## 4H-Si
GFN1-xTB (tight binding) results
V/N: 22.0 Å3/atom
experiment: Si (Fd-3m): volume 20.02 Å³/atom (diffraction)

## zinc-blende CSi, -0.5% (001) biaxial strain
Tersoff (force field) results
V/N: 10.0 Å3/atom
experiment: unstrained CSi (F-43m): volume 10.35 Å³/atom (diffraction)

## Hg$_4$SSe$_2$Te (space group #8)
PBEsol results
V/N: 29.4 Å3/atom

## Co$_2$NiSi$_6$ (space group #139)
r2SCAN results
V/N: 12.6 Å3/atom

## ZnO (space group F-43m)
rigid-ion Morse (force field) results
V/N: 11.7 Å3/atom
experiment: ZnO (P63mc): volume 11.90 Å³/atom (293 K, diffraction)

## CdMg$_6$Se$_8$Zn (space group #12)
LDA results
V/N: 20.2 Å3/atom

## TaNbP2O10 (space group Pm)
r2SCAN results
V/N: 12.8 Å3/atom

## Pb$_3$STe$_2$ (space group #139), ε_[001] = +2.4%, uniaxial
PBEsol results
V/N: 31.6 Å3/atom

## GaInP$_2$ (space group #156)
GFN1-xTB (tight binding) results
V/N: 24.1 Å3/atom

## Ni4TiSi3 (space group R3)
RPBE results
V/N: 12.4 Å3/atom

## AsB$_4$N$_3$ (space group #8)
r2SCAN results
V/N: 7.7 Å3/atom

## Bi$_2$F$_2$NbSb (space group #187)
LDA results
V/N: 19.8 Å3/atom

## GeO$_6$Si$_2$ (space group #5), ε_[001] = +2.4%, uniaxial
PET-OMAD-S (machine-learned potential) results
V/N: 13.3 Å3/atom

## Ga$_2$Ge$_2$Se$_5$ (space group #164)
rev-vdW-DF2 results
V/N: 22.1 Å3/atom

## BP$_2$Sb (space group #160)
PET-OMat-S (machine-learned potential) results
V/N: 19.7 Å3/atom

## O$_2$Si (space group #92), at 4 gigapascals
PBE results
V/N: 12.7 Å3/atom
experiment: O2Si (P41212) at ambient pressure: volume 14.11 Å³/atom (10 K, diffraction)